First-principles data

Compound & Symmetry & Case & Method & Remark & Volume per atom [Å³ per atom] & experiment \\
\hline
Ni₃Co₃FeMn & C2/m & - & GGA-PBEsol & - & 10.6 & - \\
orthorhombic yttrium chromite & - & +0.8% uniaxial strain along [100] & GGA-PBEsol & not the ground state & 10.8 & - \\
C₁₂H₁₆ZnN₂S₈ & C2/m & - & rVV10 & - & 13.2 & - \\
OsRu₃Te₄Se₄ & C2/m & - & GGA-PBEsol & - & 20.5 & - \\
SnRaLiNaTe₄ & I4̄ & - & r²SCAN & - & 36.5 & - \\
Ni₇Mo & Fm3̄m & -4.5% biaxial strain in the (001) plane & MACE-MPA-0 (machine-learned potential) & - & 11.0 & - \\
Al₂CoPt₂ & I4/mmm & - & PET-OMat-S (machine-learned potential) & - & 14.5 & - \\
Zn₂Co₃B₂ & Cmmm & - & r²SCAN & doubtful & 9.9 & - \\
RbCsO₈BrCl & R3m & - & LDA & - & 16.9 & - \\
In₄NAs₃ & P3m1 & +3% uniaxial strain along [0001] & HSE & - & 25.3 & - \\
L11 CuPt & R3̄m & -1.6% biaxial strain in the (10-10) plane & EAM (force field) & - & 12.6 & - \\
V₄Ta₃Hf & P4/mmm & - & PET-OMat-S (machine-learned potential) & - & 16.5 & - \\
Cd5Mg2Te7 & R3m & -2.4% uniaxial strain along [0001] & PET-OMat-S (machine-learned potential) & - & 35.4 & - \\
Lu3AlO6 & Cmc21 & +3.6% biaxial strain in the (100) plane & GGA-PBEsol & - & 12.9 & - \\
Pt₁₀Mg₂As₃P & C2 & - & HSE & doubtful: it relaxed to a cell whose proportions differ from the given one's by over 8% & 16.5 & - \\
ZrTi₂Se₅Te & P3m1 & - & rev-vdW-DF2 & - & 23.6 & - \\
V₂MoBaO₈ & P3̄m1 & - & PET-OMat-S (machine-learned potential) & - & 16.9 & - \\
Ga₃Nb₄ & P6/mmm & - & GGA-PBEsol & - & 16.1 & - \\
Mo₂Si & P3̄1m & - & GGA-PBEsol & - & 17.3 & - \\
SiSn & P3m1 & - & r2SCANh & - & 27.0 & - \\
Al₂Au₂C₃ & R3m & at 1.5 GPa & LDA & - & 12.8 & - \\
AgSr₂LiP₂ & Pmmn & - & r²SCAN & - & 22.8 & - \\
AgCl₃ & R3̄m & - & HSE & - & 27.7 & - \\
UYO₄ & P4/mmm & - & rVV10+U & - & 13.2 & - \\
CuTlSe & P4/nmm & - & rev-vdW-DF2 & - & 22.8 & - \\
GdPd2Si2 & I4/mmm & -3% uniaxial strain along [001] & HSE & - & 17.1 & - \\
HfZrSn2S8 & C2/m & -1.2% biaxial strain in the (001) plane & GGA-PBEsol & - & 22.5 & - \\
PdMo₃ & Pm3̄n & - & GGA-PBEsol & - & 15.1 & - \\
MnNiCa₃O₆ & R3̄c & - & GGA-PBEsol & not the ground state & 11.3 & - \\
zinc oxide & P3m1 & +2.4% biaxial strain in the (0001) plane & rigid-ion Morse (force field) & - & 11.9 & unstrained ZnO (P63mc): volume = 11.80 Å³/atom (diffraction) \\
Pt₂VS₆ & R3̄ & spins alternating (10-10) planes & r2SCAN+rVV10 & - & 18.6 & - \\
AlMg₂Si₂ & Immm & -0.8% uniaxial strain along [010] & r²SCAN & - & 17.8 & - \\